Computed values

hybrid DFT (HSE06) gives raspite (PbWO4) (uniaxial strain ε = +0.5% along [100]) a computed band gap of 3.65 eV. In experiments on unstrained PbWO4 (P21/c), the optical gap is 3.75 eV (6 K, exciton band from reflectance with Kramers-Kronig analysis). DFT (PBEsol) predicts that Lu2AsPO8 [I-4m2] (+1.6% equibiaxial strain in (100), other strain components zero) has a computed band gap of 3.94 eV. HSE06@PBE gives Cs2SiF6 [Fm-3m] (fixed Rb2SiF6 cell) a computed band gap of 9.82 eV. HSE06@PBE predicts that potassium zinc phosphide (KZnP) [P63/mmc] ((0001) in-plane biaxial strain of +2%) has a computed band gap of 1.57 eV. hybrid DFT (HSE06) predicts that Cu2InGaO4 [Imm2] has a computed band gap of 1.91 eV. revPBE+D3(BJ) predicts that Pb2CO2 [I-4m2] (fixed Sn2CO2 cell) has a computed band gap of 0.00 eV. B3LYP gives zinc-blende ScN a computed band gap of 4.05 eV. As measured, ScN (Fm-3m) has a band gap of 0.9 eV. DFT-LDA gives copper indium oxide (CuInO2) [P3m1] (-2.25% equibiaxial strain in (0001), other strain components zero) a computed band gap of 0.00 eV. DFT (PBEsol) gives cadmium zinc niobium sulfide (CdZnNb2S7) [C2] (+1.5% equibiaxial strain in (001), other strain components zero) a computed band gap of 0.66 eV. revTPSS gives intermetallic IrRhAl2 [P4/mmm] ((001) in-plane biaxial strain of +1%) a computed band gap of 0.00 eV. DFT (r2SCAN) gives Pb3Sn3STe5 [Pmmm] a computed band gap of 0.00 eV. DFT (PBEsol) predicts that intermetallic MoNbAg2Al4 [Pmm2] has a computed band gap of 0.00 eV. DFT-LDA gives intermetallic Ru3Co [Pmm2] a computed band gap of 0.00 eV. DFT (PBEsol) gives CeCdCuO4 [I4mm] (+0.5% uniaxial strain along [110]) a computed band gap of 0.00 eV. DFT (PBE) predicts that NbSF2 [P4/mmm] ((001) in-plane biaxial strain of -4.5%) has a computed band gap of 0.00 eV. r2SCAN+rVV10 predicts that titanium molybdenum silicide (Ti3MoSi8) [C222] ((001) in-plane biaxial strain of +1%) has a computed band gap of 0.00 eV. HSE06@PBE gives Ge3SiO8 [P2] ((100) in-plane biaxial strain of -1.5%) a computed band gap of 4.80 eV. PW91 predicts that Si7C [P3m1] has a computed band gap of 0.00 eV. GW (G0W0 from LDA) gives Al3P2As [P3m1] a computed band gap of 1.80 eV. DFT-LDA predicts that Al2TeSe [P-6m2] has a computed band gap of 0.73 eV. GFN1-xTB (tight binding) predicts that sodium silver chloride (NaAg3Cl4) [P-43m] has a computed band gap of 3.15 eV. optB88-vdW predicts that Ga2In3As5 [R3m] has a computed band gap of 0.00 eV. DFT (r2SCAN) predicts that Ta3Nb3C2N4 [Cm] (under an applied pressure of 7.5 GPa) has a computed band gap of 0.00 eV. r2SCAN+D3(BJ) predicts that cubic CsPbCl3 has a computed band gap of 2.30 eV. DFT-LDA predicts that cadmium zinc selenide (Cd3ZnSe4) [Pm] (under an applied pressure of 8 GPa) has a computed band gap of 0.98 eV. DFT-LDA predicts that WSSe [R3m] has a computed band gap of 0.76 eV. Measurements on WSSe (R3m) find an optical gap of 1.77 eV (film, 1 layer, 295 K, micro-photoluminescence peak). HSE06@PBE gives a nanosheet of BSb (+1% equibiaxial in-plane strain) a computed band gap of 0.60 eV. DFT (PBEsol) predicts that yttrium nickel carbide (YNiC2) [Amm2] (fixed LaNiC2 cell) has a computed band gap of 0.00 eV. HSE06@PBE gives a sheet of CdSeMoO6 (-1.5% biaxial strain in its plane) a computed band gap of 5.06 eV. PBE0 predicts that Ga3As2Bi [I-4m2] (remark: doubtful: the run may have ended in a false, metastable or unconverged electronic or spin state) has a computed band gap of 0.00 eV. DFT (PBE) predicts that HgMgSeTe [P4/mmm] has a computed band gap of 0.00 eV. PBE0@PBE predicts that ilmenite-type MgGeO3 (under an applied pressure of 1.5 GPa) has a computed band gap of 6.58 eV. Experiment gives MgGeO3 (Pbca) at ambient pressure an optical gap of 5.68 eV (polycrystal, 295 K, diffuse reflectance).